Calculated properties

When Ni₃In₂Ge in P6/mmm is calculated with SevenNet-0 (machine-learned potential), the G_VRH is 29.20 GPa, the polycrystalline Young's modulus (Hill) is 81.10 GPa, the single-crystal elastic constant C11 is 172.0 GPa, the single-crystal elastic constant C12 is 119.3 GPa, the single-crystal elastic constant C13 is 84.82 GPa and the single-crystal elastic constant C33 is 175.8 GPa.
When LaZrSbO₆ in P312 is calculated with HSE06, the computed minimum direct band gap is 5.065 eV.
When BaY2S2Se2 in Cccm is calculated with r²SCAN, the electron effective mass is 0.66 m_e.
We ran r2SCAN+D3(BJ)-ATM on NaAg3ZrSe4 in P-43m and found that its hole effective mass (harmonic mean over directions) is 0.666 m_e.
When Ba3CaSe4 in Pm-3m is calculated with GLLB-SC, the hole effective mass (harmonic mean over directions) is 0.545 m_e.
When BaAg₂Sn₂ in I4/mmm ((100) biaxial strain, ε = +0.75%) is calculated with optB88-vdW, the V/N is 29 Å³/atom. As measured, unstrained BaAg2Sn2 (I4/mmm) has a volume of 26.26 Å³/atom (diffraction).
We ran CHGNet 0.3.0 (machine-learned potential) on ordered CdS₀.₅Se₀.₅ in I4₁/amd ((001) biaxial strain, ε = +1.5%) and found that its V/N is 23 Å³/atom.
We ran PET-OMAD-S (machine-learned potential) on K₃NbS₄ in I4̄3m and found that its formation energy is -1.2 eV/atom.
When InAl₅P₆ in P3m1 is calculated with r²SCAN (remark: without LO-TO splitting), the highest optical phonon frequency at Γ is 479 cm⁻¹.
When CuBS2 in I-42d (+1% biaxial strain in the (110) plane) is calculated with PBEsol, the V/N is 14 Å³/atom.
When NbMoNi₄Si₆ in Pm is calculated with HSE06, the DOS within ~0.4 eV of E_F is 0.237 states/eV per atom.
When ordered Hf₀.₅Ti₀.₅IrAgGa in P4̄m2 is calculated with SG4, the DOS within ~0.2 eV of E_F is 0.679 states/eV per atom.
When SrPtF in R-3m is calculated with HSE06, the computed minimum direct band gap is 1.527 eV.
We ran PBEsol on ordered ZrGe₀.₅Sn₀.₅O₄ in I4̄ (remark: without LO-TO splitting) and found that its highest optical phonon frequency at Γ is 736 cm⁻¹.
When FeGa₂Te₄ in P4̄2m is calculated with PBEsol+DMFT (remark: not the ground state), the largest long-lived d-shell local moment in the paramagnetic state is 3.823 Bohr magnetons and the max. d-shell μ_inst is 3.864 Bohr magnetons.
We ran HSE06 on Mo6AlSn in Pm-3 and found that its formation energy is -0.1 eV/atom.